Calculated properties

When Sn₄AlMg₃ (space group Pmmm) is calculated with PBEsol, the volume is 22.8 Å³/atom.
When ZrTiS₂Se₂ (space group C2/m) is calculated with BEEF-vdW, the energy of formation is -1.32 eV/atom.
We ran r2SCAN on Al₃PAs₂ (space group P3̄m1) and found that its elastic constant C44 is 54.95 GPa, its Poisson's ratio (Hill average) is 0.287, its longitudinal speed of sound in a polycrystal is 6.221 km/s, its transverse speed of sound in a polycrystal is 3.399 km/s and its elastic Debye temperature is 435.1 K.
When NbSi₂O₆ (space group P3̄1m) (lattice fixed to that of NbGe₂O₆) is calculated with r2SCAN, the mean distance to the nearest neighbour is 1.877 Å and the mean distance from the Si site to its 6 nearest neighbours is 1.843 Å.
We ran PBEsol on V₅B₆ (space group Cmmm) ((001) plane strained biaxially by -1.2%) and found that its density of states within about 0.4 eV of the Fermi level is 0.364 states/eV per atom, its energy relative to the unstrained cell is 5.352 meV/atom and its mean in-plane stress, positive in tension is -8.433 GPa.
When VLi₃Te₄ (space group P4̄3m) is calculated with PBEsol, the birefringence (extraordinary less ordinary index) is 0.000.
When GaBN₂ (space group R3m) is calculated with r2SCAN, the calculated band gap is 3.36 eV.
We ran LDA on Sn₃V₂S₆Se₄ (space group P3m1) and found that its net moment is 0.14 μB/atom.
We ran SevenNet-0 (machine-learned potential) on ZrNbCN (space group Pmma) (+0.5% biaxial strain in the (001) plane) and found that its volume is 12.0 Å³/atom.
We ran B1WC on Ga₂ZnS₄ (space group P3̄m1) (lattice fixed to that of ZnIn₂S₄) and found that its calculated band gap is 1.27 eV.
When W₄TiTa (space group C2/m) is calculated with PET-MAD-S 1.6 (machine-learned potential), the shear modulus (Hill average) is 89.43 GPa, the Young's modulus (Hill average) is 233.1 GPa, the Poisson's ratio (Hill average) is 0.303, the longitudinal speed of sound in a polycrystal is 4.401 km/s, the transverse speed of sound in a polycrystal is 2.338 km/s and the elastic Debye temperature is 306.7 K.
When AlCuMgTe₃ (space group Cm) is calculated with r2SCAN, the calculated smallest direct gap is 1.291 eV.
When ZnCo₃ (space group Imm2) is calculated with PBEsol, the net moment is 1.05 μB/atom.
When Pu2O3 (space group P-3m1) (+3.6% uniaxial strain along [11-20]) is calculated with SOGGA11, the net moment is 2.00 μB/atom.
We ran PBEsol on Al₆Cu₂Nb (space group Fmmm) and found that its volume is 14.8 Å³/atom.
We ran HSE06 on Mg3VO4 (space group Cmmm) and found that its net moment is 0.00 μB/atom.
When CaZn2O3 (space group P3m1) is calculated with PBEsol, the elastic constant C11 is 159.1 GPa, the elastic constant C12 is 94.66 GPa, the elastic constant C13 is 76.39 GPa, the elastic constant C33 is 202.1 GPa and the elastic constant C44 is -4.00 GPa.
When WZ GaAs is calculated with PBEsol+D3(BJ), the volume is 22.4 Å³/atom. Experiment gives GaAs (F-43m) a volume of 22.59 Å³/atom (diffraction).
We ran MACE-MPA-0 (machine-learned potential) on SnCa₃Se₄ (space group P4/mmm) and found that its elastic constant C44 is 18.73 GPa, its Poisson's ratio (Hill average) is 0.256, its longitudinal speed of sound in a polycrystal is 4.413 km/s, its transverse speed of sound in a polycrystal is 2.528 km/s and its elastic Debye temperature is 278.6 K.
We ran PBEsol on Co₅TiGe₄ (space group P4/mmm) and found that its volume is 12.1 Å³/atom.
When Na4C4P3N (space group Fmm2) (Fmm2 order) is calculated with LDA, the calculated band gap is 2.44 eV.
When SnZnCu₄ (space group P1̄) is calculated with SOGGA11, the density of states within about 0.2 eV of the Fermi level is 0.255 states/eV per atom.
When SnZn₂SiO₆ (space group R3) is calculated with SevenNet-l3i5 (machine-learned potential), the lowest optical phonon at the zone centre (negative if imaginary) is 103.8 cm⁻¹.
We ran LDA on hexagonal WO₃ (space group P6/mmm) ((112̄0) plane strained biaxially by +2%) and found that its energy relative to the unstrained cell is 19.22 meV/atom and its mean in-plane stress, positive in tension is 10.12 GPa.